BaCaTi₂O₆ (No. 99)
functional: DFT-r2SCAN
remark: doubtful: it relaxed to a cell whose proportions differ from the given one's by over 8%
volume: 12.2 Å³ per atom

HfZr₂N₃ (No. 139), (100) plane strained biaxially by -2%
functional: PET-MAD-S 1.6 (machine-learned potential)
volume: 11.7 Å³ per atom

Mo₂S₃Te (No. 156), P3m1 atomic arrangement with 20% mixed pairs
functional: PBE+D3(BJ)
volume: 18.8 Å³ per atom

In₂GaN₃ (No. 156), (0001) plane strained biaxially by -3%
functional: PET-OMat-S (machine-learned potential)
volume: 14.0 Å³ per atom

Nb₄V₂C₃N₃ (No. 156)
functional: PET-OMat-S (machine-learned potential)
volume: 10.5 Å³ per atom

marcasite-type FeSe2 (Pnnm), +1.2% uniaxial strain along [010]
functional: DFT (LDA)
remark: doubtful
volume: 15.8 Å³ per atom
experiment: unstrained FeSe2 (Pnnm): volume 16.51 Å³/atom (148 K, diffraction)

rock-salt BaSe (Fm-3m)
functional: DFT-PBEsol
volume: 35.6 Å³ per atom
experiment: volume 35.94 Å³/atom (diffraction)

chalcopyrite silver gallium diselenide (No. 122)
functional: PET-OMAD-S (machine-learned potential)
volume: 24.3 Å³ per atom
experiment: volume 24.26 Å³/atom (diffraction)

Zr₄Mo₂ON (No. 164)
functional: PET-MAD-S 1.6 (machine-learned potential)
volume: 16.1 Å³ per atom

In₄PAs₃ (No. 115)
functional: GFN1-xTB (tight binding)
volume: 27.7 Å³ per atom

Cd₂ZnTe₃ (No. 119), (001) plane strained biaxially by -3%
functional: MACE-MPA-0 (machine-learned potential)
volume: 33.5 Å³ per atom

Li₃Ag (No. 225)
functional: PET-MAD-S 1.6 (machine-learned potential)
volume: 16.5 Å³ per atom

GeSi₃ (No. 160)
functional: GFN1-xTB (tight binding)
volume: 22.5 Å³ per atom

YPd₃Ge (No. 99), (001) plane strained biaxially by +3%
functional: DFT-PBE
volume: 19.1 Å³ per atom

alpha-quartz SiO2 (P3221), +1.5% uniaxial strain along [0001]
functional: MACE-MPA-0 (machine-learned potential)
volume: 13.5 Å³ per atom
experiment: unstrained SiO2 (P3221): volume 12.55 Å³/atom (diffraction)

Ga₃AlP₃As (No. 38), +1.2% uniaxial deformation along [100]
functional: GFN1-xTB (tight binding)
volume: 22.5 Å³ per atom

GaB5N5P (P3m1)
functional: r2SCAN+D3(BJ)
volume: 9.3 Å³ per atom

ScNbAs₂ (No. 187), under 7.5 GPa
functional: SevenNet-0+D3(BJ) (machine-learned potential)
volume: 17.4 Å³ per atom

LiVF₃ (No. 148), (0001) plane strained biaxially by -4.5%
functional: DFT-PBEsol
volume: 9.5 Å³ per atom

Ag₅CuSn₂ (No. 25), (010) plane strained biaxially by -2%
functional: DFT-PBE
volume: 18.4 Å³ per atom

CsCl-type ruthenium monoaluminide, (001) plane strained biaxially by +2.4%
functional: MACE-MPA-0 (machine-learned potential)
volume: 14.1 Å³ per atom
experiment: unstrained RuAl (Pm-3m): volume 13.39 Å³/atom (diffraction)

Pt3Ga2Sn2 (Cm)
functional: SevenNet-l3i5 (machine-learned potential)
volume: 19.6 Å³ per atom

TaSbV₂O₁₀ (No. 75), (001) plane strained biaxially by +0.8%
functional: DFT-PBEsol
volume: 12.9 Å³ per atom

Ag4FCl3 (P4/mmm), +1% biaxial strain in the (110) plane
functional: SevenNet-0 (machine-learned potential)
volume: 21.1 Å³ per atom